First-principles data

LuTiSi2O7 in C2/c | mBJ | calculated energy band gap 2.19 eV
wurtzite aluminum antimonide, -2.25% [0001] uniaxial strain | DFT (r2SCAN) | E_strained − E_unstrained 5.277 meV atom⁻¹ | uniaxial normal stress (compression negative) -2.532 GPa
Gd-Ni-Ga compound Gd4NiGa12 in Im-3m | PBE+U | largest local magnetic moment (spin contribution) 6.930 Bohr magnetons
Ge2BiGaS5 in P3m1 | hybrid DFT (HSE06) | calculated direct gap Eg,dir 0.938 eV
KC8 in Fddd | RPBE | formation energy per atom -0.13 eV atom⁻¹; vs observed: formation enthalpy = -32.5 kJ/mol (from graphite and excess metal)
HfZr2GeO8 in Cm | SevenNet-0 (machine-learned potential) | V/N 13.8 Å³ per atom
MgFBr in P63/mmc, uniaxially strained by +2.4% along [1-100], zero transverse strain | DFT-PBEsol | directional harmonic mean hole mass ⟨1/mh*⟩⁻¹ 1.604 m₀ | E_strained − E_unstrained 1.282 meV atom⁻¹ | uniaxial normal stress (compression negative) 0.936 GPa
tetragonal Ba122 in I4/mmm | optB88-vdW | magnetic moment per atom 0.00 μB per atom
hexagonal diamond silicon in P63/mmc | r²SCAN+rVV10 | V/N 20.1 Å³ per atom; vs observed: Si (Fd-3m): volume = 20.02 Å³/atom (300 K, diffraction)
Ga2AsN3 in R3 | DFT-PBEsol | V/N 12.5 Å³ per atom
ordered Hf0.4Zr0.4Ti0.2O2 in R-3m | AM05 | calculated energy band gap 2.04 eV
2H-gallium antimonide | HSEsol (remark: doubtful: the result may owe much to the strain of another method's geometry) | calculated direct gap Eg,dir 0.384 eV; vs observed: GaSb (P63mc): band gap = 0.84 eV (nanostructure, monochromated valence EELS onset)
CdZrCSe in P3m1, uniaxially strained by +2% along [0001], zero transverse strain | DFT-PBE | minimum optical phonon frequency ω_min at the Γ point (imaginary modes negative) 72.38 cm^-1
Sn3PtS6Se2 in Cm, under 1 GPa pressure | GW (G0W0@PBE) | calculated energy band gap 1.27 eV
RbScHf2O6 (rubidium scandium hafnium oxide) in Amm2, under 7.5 GPa pressure | GLLB-SC | calculated energy band gap 6.45 eV
RbTlBi2O4 (rubidium thallium bismuth oxide) in C2, uniaxially strained by +2% along [100], zero transverse strain | PBE+D3(BJ) (remark: doubtful: the k-points may have missed a band edge, or a crossing of bands) | CBM effective mass 0.67 m₀